Formula  Space group  System  experimental value  Theory  Result
SrTh2SiBiSb  P3m1  -  -  r2SCAN+rVV10  formation energy per atom -0.9 eV atom⁻¹
AlAuSi  F-43m  -  -  r2SCAN  density 7.89 g/cm³; cohesive energy 4.02 eV atom⁻¹; density of states at the Fermi energy 0.20 per eV per atom
Ni2La  P6/mmm  -  Ni2La (Fd-3m): volume 16.29 Å³/atom (diffraction)  r2SCAN  average volume per atom 19 Å³/atom
Ra4RuO6  I4/mmm  -  -  r2SCAN  shear modulus 41 GPa; elastic modulus 105 GPa
SiS2  I-42d  B on Si's site  -  r2SCAN, against HSE06's band edges  acceptor ionization energy ΔEA from the valence band edge 2.51 eV; trap depth of the deepest defect level, relative to the nearest band edge 2.23 eV
La2Ba2GeS3  Pmma  -  -  PBEsol  density 5.13 g/cm³; decomposition energy ΔEd (compound minus competing phases) 69 meV atom⁻¹; density of states at the Fermi energy 0.19 per eV per atom
SnAl4O8  C2/m  -  -  HSE06  calculated bandgap 5.0 eV
magnesium metavanadate  Pbcn  -  -  r2SCAN+U  calculated bandgap 3.2 eV
Ti2Ge3Si  Pmma  (001) surface  -  the study of adsorption in BEEF-vdW (on RPBE's structures)  BEEF-vdW ensemble uncertainty in the H adsorption energy 0.14 eV; BEEF-vdW ensemble uncertainty in the N adsorption energy 0.33 eV; Bayesian error estimate (BEEF-vdW) for the difference in hydrogen and nitrogen adsorption energies 0.24 eV
InIrLu  P-62m  -  -  r2SCAN  bulk modulus B 127 GPa
Mg3TeO6  Ia-3  -  -  r2SCAN  formation energy per atom -2.3 eV atom⁻¹
LiZnGaSi3S3  P2/m  -  -  r2SCAN+rVV10  elongation of the equilibrium crystal habit 1.27; flatness of the equilibrium crystal habit 2.76; percentage of total facet area from the dominant form in the equilibrium morphology 60 %; mean specific surface energy of the Wulff polyhedron 0.62 J/m^2; formation energy of a 5 nm nanoparticle -0.593 eV atom⁻¹; equilibrium morphology sphericity 0.73
Mg2Li5N3  R3m  -  -  r2SCAN  net magnetization 0.0 μB/atom
Mo3Ni2Li2O12  C2/c  -  -  r2SCAN+U  formation energy per atom -1.9 eV atom⁻¹
Fe22GaB6  F-43m  (110) surface  -  r2SCAN  surface energy σ 2.5 J/m^2
V11S20  C2/m  -  -  r2SCAN  shear modulus 14 GPa; elastic modulus 35 GPa
ZrSi2N4  P-3m1  -  -  HSE06  calculated minimum direct band gap 2.33 eV
MoSi  P4/nmm  -  -  r2SCAN  shear modulus 158 GPa; elastic modulus 388 GPa
SnZnCs2S4  Fddd  -  -  r2SCAN+rVV10  average volume per atom 32 Å³/atom
Sr2CrWO8  I-4  -  -  r2SCAN  formation energy per atom -2.7 eV atom⁻¹
sodium tetratungstate  P-1  (100) surface  -  r2SCAN  surface energy σ 0.2 J/m^2
PtZnTe4  P2/m  -  -  r2SCAN+D4  formation energy per atom -0.3 eV atom⁻¹
Bi3SBr7  P3m1  -  -  r2SCAN+D4  average volume per atom 34 Å³/atom
CdB2O4  Pccn  (010) surface  -  r2SCAN  valence band maximum below the vacuum level 7.1 eV